{"formula": "Mg2Cd2HgSe5", "sg": "C2, No. 5", "xc": "r2SCAN", "hole mass (harmonic mean over directions) [m_e]": 0.407}
{"formula": "In4Te3S3", "sg": "P1, No. 1", "xc": "PBEsol", "remark": "doubtful", "hole mass (harmonic mean over directions) [m_e]": 0.294}
{"formula": "Sn2SSe", "sg": "Amm2, No. 38", "xc": "r2SCAN+rVV10", "hole mass (harmonic mean over directions) [m_e]": 0.106}
{"formula": "ZrSSe", "sg": "P3m1, No. 156", "case": "two-dimensional (2D) nanosheet, number of layers: 1", "xc": "rev-vdW-DF2", "hole mass (harmonic mean over directions) [m_e]": 0.201}
{"formula": "orthorhombic germanium monosulfide", "xc": "rev-vdW-DF2", "remark": "doubtful", "hole mass (harmonic mean over directions) [m_e]": 0.480, "experiment": "hole mass 1.59 m_e (orthorhombic layered, along b, 77 K, ARPES)"}
{"formula": "Ge4TeSe3", "case": "two-dimensional (2D) nanosheet", "xc": "LDA", "hole mass (harmonic mean over directions) [m_e]": 0.123, "energy of mixing from GeTe and GeSe as such sheets [meV/atom]": 6.604}
{"formula": "MnSb2F12", "sg": "P-1, No. 2", "case": "two-dimensional (2D) nanosheet, 2-layer stack", "xc": "LDA", "remark": "doubtful", "hole mass (harmonic mean over directions) [m_e]": 3.350}
{"formula": "CdZn4S4Se", "sg": "R3m, No. 160", "xc": "PBEsol", "hole mass (harmonic mean over directions) [m_e]": 0.325}